| Crystal | Symmetry | System | Method | Result | experiment |
|---|---|---|---|---|---|
| ZrTaTi6 | Amm2 | - | MACE-MPA-0 (machine-learned potential) | mean atomic volume 18.0 Å³/atom | - |
| Ge2 Mn2 U1 | #139 | +1.2% biaxial strain in the (001) plane | PBEsol | out-of-plane strain ε⊥ for the (001) orientation -1.187 % | - |
| Nb3VAs4Te4 | C2 | at 8 GPa | PBEsol+DMFT | largest persistent d-electron local moment in the paramagnet 1.362 Bohr magnetons; maximum instantaneous local moment of a d shell 2.232 Bohr magnetons; quasiparticle mass enhancement 1.683 | - |
| lithium niobate-type zinc metagermanate | - | -0.8% biaxial strain in the (11-20) plane | r2SCAN | threshold energy for strong absorption (10 per micrometer) 4.290 eV; reflectance (589 nm) 12.21 %; index of refraction at 589 nm 2.074; extinction coefficient κ (λ = 589 nm) 0.000; index of refraction at 193 nm 2.310; extinction coefficient κ (λ = 193 nm) 0.490 | - |
| Cd1 Pb4 Se3 Te2 | #8 | - | AM05 | hole effective mass mh* harmonically averaged over directions 0.181 m₀ | - |
| In3 O2 Sr7 | #65 | - | MACE-MPA-0 (machine-learned potential) | Hill-averaged shear modulus GH 24.19 GPa; Young's modulus E in the Hill approximation 59.36 GPa; ν (Hill average) 0.227; vL (polycrystal) 3.807 km/s; polycrystalline transverse sound velocity 2.263 km/s; Debye temperature (elastic) 242.8 K | - |
| SrSi2-type barium disilicide | - | +1.2% biaxial strain in the (001) plane | HSE06 | mean atomic volume 25.6 Å³/atom | unstrained BaSi2 (P-3m1): volume = 25.20 Å³/atom (diffraction) |
| Mo1 O6 W1 | - | two-dimensional (2D) nanosheet, +1.6% biaxial strain in its plane | PBEsol | calculated Eg 1.43 eV | - |